GeBi2Te4 (R-3m): theory against experiment

### Lattice constant a
| source | value | notes |
|---|---|---|
| rVV10 | 4.431 Å | calculated |
| rev-vdW-DF2 | 4.361 Å | calculated |
| r²SCAN+rVV10 | 4.333 Å | calculated |
| GGA-PBE | 4.376 Å | calculated |
| measured | 4.323 Å | trigonal |
| measured | 4.322 Å | trigonal |

### Formation energy
| source | value | notes |
|---|---|---|
| r²SCAN+rVV10 | -0.196 eV/atom | calculated |
| rVV10 | -0.189 eV/atom | calculated |
| vdW-DF-cx | -0.18 eV/atom | calculated |
| r²SCANh | -0.184 eV/atom | calculated |
| optB88-vdW | -0.187 eV/atom | calculated |
| GGA-PBE | -0.012 eV/atom | calculated |
| LDA | -0.177 eV/atom | calculated |
| optB86b-vdW | -0.183 eV/atom | calculated |
| GGA-PBEsol | -0.181 eV/atom | calculated |
| r²SCAN+D4 | -0.193 eV/atom | calculated |
| SCAN+rVV10 | -0.118 eV/atom | calculated |
| rev-vdW-DF2 | -0.186 eV/atom | calculated |
| r²SCAN | -0.189 eV/atom | calculated |
| HSE06+D3 | -0.202 eV/atom | calculated |
| measured | -149.8 kJ/mol, or -0.2218 eV/atom | formation enthalpy, 298 K, EMF |
| measured | -114 kJ/mol, or -0.169 eV/atom | formation enthalpy |

### Band gap
| source | value | notes |
|---|---|---|
| GW (G0W0@r²SCAN) | 0.96 eV | calculated |
| vdW-DF3-opt1 | 0.64 eV | calculated |
| GGA-PBE | 0.52 eV | calculated |
| HSE06 with spin-orbit coupling | 0.00 eV | calculated |
| GGA-PBEsol | 0.47 eV | calculated |
| LDA | 0.47 eV | calculated |
| rev-vdW-DF2 | 0.50 eV | calculated |
| DD-r²SCANH | 0.91 eV | calculated |
| r²SCAN+rVV10 | 0.79 eV | calculated |
| r²SCAN | 0.75 eV | calculated |
| LDA (VWN) | 0.49 eV | calculated |
| HSE06 | 1.00 eV | calculated |
| revTPSS | 0.70 eV | calculated |
| mBJ | 0.88 eV | calculated |
| measured | 0.18 eV | - |

### Lattice constant c
| source | value | notes |
|---|---|---|
| r²SCAN+rVV10 | 42.02 Å | calculated |
| rev-vdW-DF2 | 41.41 Å | calculated |
| rVV10 | 41.88 Å | calculated |
| GGA-PBE | 40.61 Å | calculated |
| measured | 41.38 Å | hexagonal |

### Lattice thermal conductivity at 300 K
| source | value | notes |
|---|---|---|
| Boltzmann equation in the hybrid HSE06+D3, by the Boltzmann equation in HSE06 | 1.23 W/(m K) | calculated |
| measured | 0.29 W/(m K) | thermal conductivity, 350 K, less the electrons' part, lattice part quoted from Singh and Soni |
| measured | 0.45 W/(m K) | thermal conductivity, 295 K, less the electrons' part, lattice part quoted from Chen et al. |